DFT (PBEsol) gives monoclinic Lu4Al3GaC4 [Cm] a volume of 15 Å³/atom.
HSE06 hybrid DFT predicts that a neutral Au-on-Ca antisite in hexagonal Ca2AuCuP2 [P-6m2] (24-atom simulation cell, with respect to the elemental phases) (remark: doubtful: it includes the strain energy of another functional's geometry) has a formation energy of 3.5 eV.
rev-vdW-DF2 predicts that cubic Cs2NaWF6 [Fm-3m] (remark: doubtful: the average over energy may be far from the value at the Fermi level itself, and can even change the other way) has a density of states within about 0.4 eV of the Fermi level of 0.838 states/eV per atom.
DFT (PBEsol) gives orthorhombic Hf6Ta4Ga5Ge [Amm2] (dopants on mutually distant sites) a density of states within about 0.4 eV of the Fermi level of 0.455 states/eV per atom and an interaction energy of the pair (negative for attraction) of 0.009 eV.
optB88-vdW gives the orthorhombic PtSbSe (010) surface [Pmn21] (10.3-Å-thick slab) a work function of 4.4 eV.
DFT (PBEsol) gives a neutral missing N atom (site 1 of 3) in monoclinic PbN3Cl [P21/m] (40-atom simulation cell) (remark: doubtful) a net spin moment of the cell of 0.333 μB and a largest spin moment on one atom of 0.031 μB.
HISS predicts that orthorhombic FeSc2Ge2 [Immm] has a density of states within about 0.4 eV of the Fermi level of 0.363 states/eV per atom, a spin polarisation near the Fermi level of 26.37 % and a largest spin moment on one atom of 2.778 μB.
WC gives the monoclinic RbSb (010) surface [P21/c] (10.7-Å-thick slab) an ionization potential of 2.6 eV.
HSE03 gives the (11-20) surface of InGaAl3P5 [R3m] (7.8 Å film) a calculated band gap of 1.9 eV.
PBEsol+D3(BJ) predicts that the orthorhombic SrCaAuN (110) surface [Cmcm] (10.8-Å-thick slab) has a surface energy of 1.7 J/m2.
SCAN+rVV10 gives cubic UO2 a largest spin moment on one atom of 2.043 μB. Experiment gives it an ordered moment of 1.74 μB (fluorite, for U, 5 K).
r2SCAN meta-GGA predicts that a Rb substitutional on Ba (6-fold site) in tetragonal Ba2Ca2PBiO [I4mm] (sublattice concentration 1/10) has a lattice constant a of 4.774 Å, a lattice constant c of 17.69 Å, a mean distance from the doped site to its 6 nearest neighbours of 3.561 Å and a change in volume per atom of 0.287 %.
DFT (PBEsol) gives the (100) surface of CsGaP [Immm] (7.7 Å film) a surface energy of 0.7 J/m2.
r2SCAN+D3(BJ) gives a sheet of TiOCl [Pmmn] (2 layers) a cleavage energy of 0.3 J/m2.
optB86b-vdW gives a Sn substitutional on Cu in chalcopyrite CuAlS2 (sublattice concentration 1/10) (remark: doubtful: it includes the strain energy of another functional's geometry) a substitution energy of 3.0 eV.
HSE06 hybrid DFT predicts that BaGaAlTe4 [P4/nbm] has a volume of 36 Å³/atom.
PBEsol+DMFT predicts that Co7Pt [Fm-3m] has a largest lasting moment of a d shell in the paramagnet of 1.081 μB, a largest instantaneous moment of a d shell of 1.724 μB and a mass enhancement of the quasiparticles of 2.645.
DFT (PBEsol) predicts that a (010) surface slab of PdNi2P (roughly 8 angstroms thick, using the ordered phase's crystallographic axes, outermost palladium atoms replaced by rhodium) has a work function of 4.7 eV.
r2SCAN meta-GGA predicts that the tetragonal CaMg2Cu4 (100) surface [I4/mcm] (7.7-Å-thick slab) (remark: doubtful) has a density of states within about 0.2 eV of the Fermi level of 0.340 states/eV per atom.
AM05 gives a Se substitutional on S (next to 1 Mg and 3 Zn) in monoclinic MgZn3S2Te2 [Pm] (sublattice concentration 1/8) a calculated widest gap near the Fermi level of 0.713 eV and a calculated gap between filled and empty levels of 0.713 eV.
r2SCAN meta-GGA predicts that the cubic Co8N (111) surface [Fm-3m] (16.4-Å-thick slab) has a magnetic moment of 1.5 μB/atom.
HSE12s predicts that a sheet of ZrSeHI [R3m] (1 layer) (remark: doubtful) has an electron affinity of 2.5 eV.
DFT (PBEsol) predicts that the orthorhombic CaYCu2Ga4 (110) surface [Amm2] (8.9-Å-thick slab) (remark: doubtful) has a density of states within about 0.2 eV of the Fermi level of 0.409 states/eV per atom.
r2SCAN meta-GGA predicts that the orthorhombic Sb2O3 (001) surface [Pccn] (10.8-Å-thick slab) has a surface energy of 0.8 J/m2.
rMS-RPBEl predicts that tetragonal TaV2W2Si10 [I4/mmm] has a density of states within about 0.4 eV of the Fermi level of 0.280 states/eV per atom.
r2SCAN meta-GGA predicts that Zr2InAl [I-4m2] has a volume of 21 Å³/atom.
r2SCAN+rVV10 predicts that a Sb substitutional on Te (site 1 of 4) in trigonal TaMoSe2Te2 [P3m1] (sublattice concentration 1/12) (remark: doubtful) has a net spin moment of the cell of 5 μB and a largest spin moment on one atom of 0.532 μB.
TM gives tetragonal MnFeAl4 [P4/mmm] (remark: doubtful: it includes the strain energy of another functional's geometry) a formation energy of -0.3 eV/atom.
rVV10 gives S substituting for O in WTlOBr4 [P-1] (1 in 4) a density of states within about 0.4 eV of the Fermi level of 0.541 states/eV per atom.
r2SCAN meta-GGA gives the tetragonal MoO2 (101) surface (5.2-Å-thick slab) a surface energy of 1.2 J/m2.
DFT (PBEsol) predicts that Nb substituting for Al in Al [Immm] (1 in 48) has a lattice constant a of 2.859 Å, a lattice constant b of 2.839 Å, a lattice constant c of 3.988 Å, a mean distance from the doped site to its 12 nearest neighbours of 2.810 Å and a change in volume per atom of 0.120 %.
PBEsol+DMFT predicts that the tetragonal MoIr3Al2 (101) surface [P4/mmm] (13.8-Å-thick slab) has a largest lasting moment of a d shell in the paramagnet of 0.169 μB, a largest instantaneous moment of a d shell of 1.783 μB and a mass enhancement of the quasiparticles of 1.051.